Simulation summary

compound & symmetry & case & expt. & method & result \\
\hline
Co4 Hf5 Mo1 & P4/mmm, tetragonal & applied [100]–[001] shear of +1.5% & - & v2-sregTM & net moment 0.33 μB/atom \\
Ag1 Cr4 Se8 Zn1 & F$\bar{4}$3m, cubic & - & - & GGA-PBEsol & elastic constant C44 22.83 GPa; largest spin moment on one atom 2.809 μB; Poisson's ratio (Hill average) 0.379; longitudinal speed of sound in a polycrystal 4.283 km/s; transverse speed of sound in a polycrystal 1.891 km/s; elastic Debye temperature 232.5 K \\
Cl3 Si1 & R$\bar{3}$, rhombohedral & applied [1$\bar{1}$00]–[11$\bar{2}$0] shear of +1.5% & - & HSE06+D3 & mean distance to the nearest neighbour 2.028 Å; shortest distance from Cl to its first shell of neighbours 2.027 Å; longest distance from Cl to its first shell of neighbours 2.028 Å \\
hexagonal Mn$_{3}$Sn & P6$_{3}$/mmc, hexagonal & under 2 GPa pressure & Mn3Sn (P63/mmc) at ambient pressure: ordered moment 2.54 μB (single crystal, for Mn, single-crystal neutron diffraction at 300 K) & PBEsol+SOC & density of states within about 0.2 eV of the Fermi level 0.809 states/eV per atom; largest spin moment on one atom 3.136 μB; largest orbital moment on one atom, in size 0.010 μB \\
Cl2 O1 Se1 & P2$_{1}$/m, monoclinic & under 1.5 GPa pressure & - & HSE06+D3(BJ) & calculated band gap 3.71 eV \\
Cu1 Ir4 Ni1 & P3m1, trigonal & - & - & r²SCAN & density 18.34 g/cm³; mean distance to the nearest neighbour 2.611 Å; lattice constant a 2.701 Å; lattice constant c 12.76 Å; mean distance from the Ir site to its 12 nearest neighbours 2.679 Å \\
Bi2 Se6 Sr3 & R$\bar{3}$m, rhombohedral & - & - & DFT-LDA & calculated smallest direct gap 0.629 eV \\
ordered Sn$_{0.2}$Si$_{0.8}$ & I$\bar{4}$m2, tetragonal & -2% biaxial strain parallel to (001) & - & r²SCAN & volume 22.1 Å³/atom \\